Calculated properties

formula	space group	system	functional	remark	result	expt.
LaYCo$_2$Ge$_2$Si$_4$	Amm2	-	r²SCAN	-	E$_f$ -0.59 eV/atom	-
YAgOSe	P4/nmm	-	MACE-MPA-0 (machine-learned potential)	-	volume 18.9 Å³ per atom	-
AuBPAs	Pmm2	-	GGA-PBEsol	without LO-TO splitting	highest phonon wavenumber at q = 0 (without LO–TO splitting) 751 1/cm	-
Ir$_2$AgZn$_3$	Cmmm	-	HSE	without LO-TO splitting	highest phonon wavenumber at q = 0 (without LO–TO splitting) 227 1/cm	-
K$_2$YBiS$_4$	P2/m	-	evGW0@PBEsol	-	calculated smallest valence-to-conduction band gap at the same k-point 3.319 eV	-
2H β-GaSe	-	started as P63/mmc	SCAN+rVV10	-	calculated band gap 1.35 eV	band gap 2.09 eV (hexagonal)
KSr$_2$Nb$_3$O$_{10}$	P4/mmm	-	DD-RSH-CAM	-	calculated smallest valence-to-conduction band gap at the same k-point 4.729 eV	-
Hf$_2$GaN	R3m	at 7.5 GPa	GGA-PBEsol	-	electron-phonon resistivity at 300 K 19.8 μΩ-cm	-
AgCu	R$\bar{3}$m	-	r²SCAN	-	ρ$_{ph}$(300 K) in the ab plane 2.796 μΩ-cm; ρ$_c$ (phonon-limited, 300 K) 3.226 μΩ-cm; EPC constant λ 0.217; electronic mean free path ℓ at 300 K 27.75 nm	-
ordered TaSi$_{0.5}$Ge$_{1.5}$	C2	-	r²SCAN	-	density of states N(E) averaged over approximately E$_F$ ± 0.2 eV 0.271 states/eV per atom; isotropically averaged Drude plasma energy 3.864 eV; direction-averaged ρλ 20.81 10⁻¹⁶ Ω m²	-
ordered Ga$_{0.8}$Al$_{0.2}$P$_{0.6}$As$_{0.4}$	R3m	-	MACE-MPA-0+D3(BJ) (machine-learned potential)	-	bulk modulus B$_0$ 85 GPa	-
MgSO4	I-4	-	MS0	-	volume 17.3 Å³ per atom	MgSO4 (Pnma): volume 11.30 Å³/atom (4 K, diffraction)
Zn$_2$GeTe$_4$	I$\bar{4}$2m	-0.75% uniaxial strain along [100]	HSE	-	calculated smallest valence-to-conduction band gap at the same k-point 1.784 eV; strain-induced change in total energy 0.177 meV atom⁻¹; applied uniaxial stress (σ > 0 for tension) -0.241 GPa	-
CsZnP	P-6m2	-	HSE	without LO-TO splitting	highest phonon wavenumber at q = 0 (without LO–TO splitting) 305 1/cm	-
MgIn$_2$SnAs$_4$	I$\bar{4}$2m	+1.5% biaxial strain in the (001) plane, other dimensions held	GGA-PBEsol	-	strain-induced change in total energy 4.362 meV atom⁻¹; average in-plane stress (tensile positive) 1.606 GPa	-
InAlO$_3$	P6$_3$/mmc	at 3 GPa	GGA-PBEsol	without LO-TO splitting	highest phonon wavenumber at q = 0 (without LO–TO splitting) 776 1/cm	-
VFeRhPt	Pmmm	+1% uniaxial strain along [001]	r2SCAN+rVV10	doubtful	net spin moment 0.42 μB/atom	-
CrCo$_5$	Cmmm	-	GGA-PBEsol	doubtful	min. optical phonon freq. at Γ (imag. as negative) 187.1 1/cm	-
HfCo3	Pm-3m	on the lattice of HfIr3	r²SCAN	-	⟨d$_{NN}$⟩ 2.787 Å; ⟨d$_{NN}$⟩ (Co site, 12-fold coordination) 2.787 Å	-
C54 TiSi$_2$	-	-0.8% biaxial strain in the (100) plane	r²SCAN	-	density of states N(E) averaged over approximately E$_F$ ± 0.2 eV 0.337 states/eV per atom; isotropically averaged Drude plasma energy 5.326 eV; direction-averaged ρλ 12.26 10⁻¹⁶ Ω m²; strain-induced change in total energy 2.156 meV atom⁻¹; average in-plane stress (tensile positive) -3.210 GPa	unstrained TiSi2 (Fddd): plasma energy 4.2 eV (optical)
Zr2CN	P3m1	on the lattice of Ti2CN	HSE	-	density of states N(E) averaged over approximately E$_F$ ± 0.4 eV 0.163 states/eV per atom	-
L12-ordered Fe$_3$Pt	-	+2.4% biaxial strain in the (110) plane	HSE	-	net spin moment 2.45 μB/atom	unstrained Fe0.75Pt0.25 (Pm-3m): saturation moment per atom 2.15 μB
YSc$_2$In$_2$N$_5$	Imm2	-	r²SCAN	-	electron effective mass m* 0.85 m_0	-
Ge$_3$S$_5$Se	Cm	-	rev-vdW-DF2	doubtful: it includes the strain energy of another functional's geometry	E$_f$ -0.28 eV/atom	-
Mg$_3$BN$_3$	P4/mmm	-	MN12-SX	-	calculated smallest valence-to-conduction band gap at the same k-point 1.557 eV	-
Zr2PbGeS6Se2	Cm	-	PET-OMat-S+D3(BJ) (machine-learned potential)	-	E$_f$ -0.93 eV/atom	-
ordered Cs$_{0.5}$K$_{1.5}$Pb$_2$O$_3$	R3	-	DFT-LDA	-	volume 21.3 Å³ per atom	-
Lu$_2$ZrIn	P4/mmm	on the lattice of Sc2ZrIn	HSE	-	min. optical phonon freq. at Γ (imag. as negative) 92.52 1/cm	-
MoRuHg	I4mm	-	DFT-LDA	-	density of states N(E) averaged over approximately E$_F$ ± 0.2 eV 0.750 states/eV per atom; mean Fermi velocity ⟨v$_F$⟩ 4.299 10⁵ m/s	-
Ba2Ga2TaNbO10	P-1	-	GGA-PBEsol	-	volume 14.3 Å³ per atom	-
BiSb3Nb4O16	P1	-	r²SCAN	-	crystallographic density D$_x$ 5.946 g/cm3; ⟨d$_{NN}$⟩ 1.928 Å; length of lattice vector a 5.541 Å; unit-cell edge length b 7.653 Å; unit cell dimension c 8.130 Å; mean bond length at the Bi site for 6-fold coordination 2.417 Å	-
GeSi4C5	I-4	on the lattice of SnSi4C5	HSE	-	calculated band gap 2.37 eV	-